{"formula": "orthorhombic tridymite (SiO2)", "sg": "C2221", "case": "(110) surface, 13.2 Å film", "xc": "DFT-PBE", "calculated minimum direct band gap [eV]": 1.643, "experimental value": "bulk SiO2 (P42/mnm): optical gap 8.75 eV (single crystal, 290 K, optical absorption threshold)"}
{"formula": "(112̄0) CdHgBeTe₃ surface", "sg": "P3m1", "case": "4.5 Å thick", "xc": "HSE06@PBE", "calculated minimum direct band gap [eV]": 2.597}
{"formula": "(112̄0) GeSi₅ surface", "sg": "P3m1", "case": "H-capped slab of thickness 5.8 Å", "xc": "DFT-PBEsol", "calculated minimum direct band gap [eV]": 1.391}
{"formula": "LaNbO4", "sg": "I41/a", "case": "(001) surface, 11.5 Å film", "xc": "HSE06@PBE", "calculated minimum direct band gap [eV]": 6.017, "experimental value": "LaNbO4 (C2/c): optical gap 4.35 eV (from a fit that allows for excitons, at an unstated temperature, by diffuse reflectance, on a powder)"}
{"formula": "AlGaN₂", "sg": "Pca2₁", "xc": "HSE06@PBE", "calculated minimum direct band gap [eV]": 4.127}
{"formula": "GeSb₂Se₄", "sg": "R3m", "case": "freestanding sheet, 1L", "xc": "hybrid DFT (HSE06)", "calculated minimum direct band gap [eV]": 0.638}
{"formula": "SnSiO4", "sg": "Cmmm", "case": "(010) surface, 12.9 Å film", "xc": "DFT-PBE", "calculated minimum direct band gap [eV]": 1.495}
{"formula": "(110) zincblende boron monophosphide surface", "sg": "F4̄3m", "case": "6.4 Å thick", "xc": "DFT-PBEsol", "calculated minimum direct band gap [eV]": 1.456, "experimental value": "BP (F-43m): smallest direct gap 4.25 eV (film, photo- and electroreflectance)"}
{"formula": "(112̄0) CdZnTe₂ surface", "sg": "P3m1", "case": "8.8 Å thick", "xc": "PBE0@PBE", "calculated minimum direct band gap [eV]": 3.195}
{"formula": "(112̄0) WZ indium monophosphide surface", "case": "8.4 Å thick", "xc": "DFT-PBEsol", "calculated minimum direct band gap [eV]": 1.412, "experimental value": "InP (P63mc): band gap 1.42 eV (nanostructure, 300 K, photoluminescence)"}
{"formula": "cesium monoxide", "case": "(112̄0)-oriented film, ~8 Å thick", "xc": "PBE+D3(BJ)", "calculated minimum direct band gap [eV]": 0.629}
{"formula": "InGa3Se4", "sg": "Cm", "case": "sheet, 2 layers", "xc": "PBE+D3(BJ)", "calculated minimum direct band gap [eV]": 1.344}
{"formula": "(101̄0) MgZnO₂ surface", "sg": "R3̄m", "case": "4.4 Å thick", "xc": "HSE06@PBE", "calculated minimum direct band gap [eV]": 2.502, "experimental value": "MgZnO2 (alloy, P63mc): band gap 4.5 eV (film)"}
{"formula": "ZrSnS₂Se₂", "sg": "Pm", "xc": "DFT (r2SCAN)", "remark": "doubtful: the gap is so narrow that the bands may be crossed or inverted", "calculated minimum direct band gap [eV]": 0.815}
{"formula": "Ga2TeSe", "sg": "R3m", "xc": "HSE06@PBE", "calculated minimum direct band gap [eV]": 0.992, "experimental value": "GaTe0.5Se0.5 (alloy, monoclinic, C2/m): band gap 1.8 eV (nanostructure, photoluminescence)"}
{"formula": "(100) zirconium oxide surface", "sg": "P4₂/nmc", "case": "9.0 Å thick", "xc": "HSE06@PBE", "calculated minimum direct band gap [eV]": 4.978, "experimental value": "ZrO2 (tetragonal, P42/nmc): smallest direct gap 5.87 eV (film, nanostructure, 5 nm layers in Al2O3 nanolaminate, Al2O3 absorption subtracted, optical transmission and reflection)"}
{"formula": "(110) ScCoTe surface", "sg": "F4̄3m", "case": "8.4 Å thick", "xc": "RPBE", "calculated minimum direct band gap [eV]": 0.156}
{"formula": "(101̄0) hexagonal cadmium(II) telluride surface", "case": "12.1 Å thick", "xc": "DFT (LDA)", "calculated minimum direct band gap [eV]": 1.142, "experimental value": "CdTe (P63mc): band gap 1.47 eV (film, UV-Vis absorption)"}
{"formula": "(100) Si₃GeSn₂ surface", "sg": "Imm2", "case": "H-capped slab of thickness 4.1 Å", "xc": "DFT-PBE", "calculated minimum direct band gap [eV]": 1.499}
{"formula": "(010) Ga₃AlN₃P surface", "sg": "Cm", "case": "8.3 Å thick", "xc": "hybrid DFT (HSE06)", "calculated minimum direct band gap [eV]": 2.296}
{"formula": "In₂AlAs₂Sb", "sg": "P3m1", "xc": "hybrid DFT (HSE06)", "calculated minimum direct band gap [eV]": 0.688}
{"formula": "(100) titanium orthosilicate surface", "sg": "Cmmm", "case": "9.4 Å thick", "xc": "DFT-PBE", "calculated minimum direct band gap [eV]": 0.754}
{"formula": "W₂MoSi₆", "sg": "C222", "xc": "HSEsol", "calculated minimum direct band gap [eV]": 0.977}
{"formula": "InGaS₂", "sg": "R3m", "xc": "rev-vdW-DF2", "calculated minimum direct band gap [eV]": 0.849}
{"formula": "ZnSe", "sg": "P4/nmm", "case": "sheet, 2 layers", "xc": "HSE06@PBE", "calculated minimum direct band gap [eV]": 2.970, "experimental value": "bulk ZnSe (zincblende, F-43m): band gap 2.7 eV (298 K)"}
{"formula": "(001) rutile hafnium dioxide surface", "sg": "P4₂/mnm", "case": "4.9 Å thick", "xc": "HSE06@PBE", "calculated minimum direct band gap [eV]": 4.117, "experimental value": "bulk HfO2 (phase not stated): smallest direct gap 5.9 eV"}
{"formula": "(010) Ge₂BiSbTe₅ surface", "sg": "Cm", "case": "6.1 Å thick", "xc": "hybrid DFT (HSE06)", "calculated minimum direct band gap [eV]": 0.893}
{"formula": "(101̄1) ilmenite sodium metaantimonate surface", "case": "13.5 Å thick", "xc": "PBE0@PBE", "calculated minimum direct band gap [eV]": 4.239, "experimental value": "bulk NaSbO3 (ilmenite, R-3): band gap 3.6 eV"}
{"formula": "BiSbTe₃", "sg": "R3m", "xc": "r2SCAN+D4", "calculated minimum direct band gap [eV]": 0.235}
{"formula": "(110) zincblende indium monoarsenide surface", "case": "12.9 Å thick", "xc": "DFT-PBEsol", "calculated minimum direct band gap [eV]": 0.549, "experimental value": "bulk InAs (F-43m): band gap 0.35 eV (300 K)"}
{"formula": "monteponite (cadmium monoxide)", "case": "(001)-oriented surface, 11.8 Å thick", "xc": "hybrid DFT (HSE06)", "calculated minimum direct band gap [eV]": 2.339, "experimental value": "bulk CdO (Fm-3m): smallest direct gap 2.2 eV"}
{"formula": "β-gallia", "sg": "C2/m", "xc": "vdW-DF2", "calculated minimum direct band gap [eV]": 2.247, "experimental value": "smallest direct gap 4.9 eV (β, ARPES)"}